* monoclinic LiO8 in #8, at p = 1.5 GPa: HSE06 hybrid DFT (remark: doubtful: it relaxed to a cell whose proportions differ from the given one's by over 8%) calculated energy gap 0.00 eV
* WZ aluminum arsenide, at p = 2 GPa: DFT (PBEsol) min. optical phonon freq. at Γ (imag. as negative) 63.58 cm-1, average κL at 300 K 57.04 W m⁻¹ K⁻¹, κL perpendicular to c at 300 K 56.21 W m⁻¹ K⁻¹, c-axis κ_lat at 300 K 58.69 W m⁻¹ K⁻¹, mean phonon thermal conductivity κph at 300 K, excluding phonon-isotope scattering 57.04 W m⁻¹ K⁻¹ [experiment: AlAs (F-43m) at ambient pressure: thermal conductivity = 0.91 W/(cm K); AlAs (sphalerite, F-43m) at ambient pressure: thermal conductivity = 84 W/(m K) (300 K)]
* monoclinic Cd3Zn2Se3STe in #8, uniaxial strain ∥ [010]: +2%, transverse dimensions constant: r2SCAN meta-GGA min. optical phonon freq. at Γ (imag. as negative) 34.80 cm-1
* hexagonal zirconium disulfide in #186: rev-vdW-DF2 (remark: without LO-TO splitting) maximum zone-center phonon frequency (no LO-TO splitting) 340 cm-1 [experiment: ZrS2 (1T trigonal, P-3m1): highest zone-centre phonon = 334 cm⁻¹ (300 K, micro-Raman spectroscopy)]
* tetragonal Hf3MoN4 in #139: PET-OMAD-S (machine-learned potential) elastic stiffness constant C44 78.41 GPa, Poisson's ratio (Voigt–Reuss–Hill average) 0.282, speed of sound (longitudinal, polycrystalline) 5.679 km s⁻¹, transverse wave speed cT in a polycrystalline solid 3.127 km s⁻¹, Debye temperature from elastic constants 466.5 K
* RhSi in P21/c: HSE12s cell volume per atom 12.8 Å³/atom [experiment: volume = 13.04 Å³/atom (diffraction)]
* trigonal Ta2W3C2N3 in #156: r2SCAN meta-GGA density 15.41 g/cm³, average nearest-neighbor distance 2.184 Å, unit cell dimension a 2.920 Å, lattice parameter c 14.29 Å, mean Ta-site bond distance (CN = 6) 2.256 Å
* orthorhombic ordered Mg0.75Zn0.25O in #47, at p = 12 GPa: rigid-ion Morse (force field) cell volume per atom 8.9 Å³/atom
* orthorhombic TiNbRu3Ga in #38, -3% [001] uniaxial strain: PET-OMat-S (machine-learned potential) ΔE vs. the undeformed cell 10.11 meV atom⁻¹, σ (uniaxial, tension positive) -7.144 GPa
* InGa3Al2Sb6 in P3m1: DFT (PBEsol) cell volume per atom 29.7 Å³/atom
* rhombohedral BaMg2As2O8 in #148: HSE06 hybrid DFT calculated energy gap 5.75 eV
* tetragonal VAu in #129, lattice fixed to that of TiAu: HSE06 hybrid DFT near-Fermi-level density of states (DOS, window half-width ≈ 0.2 eV) 0.467 states/eV per atom, spin polarisation of the electronic states near the Fermi level -5.27 %, max. atomic spin moment ms 1.754 μ_B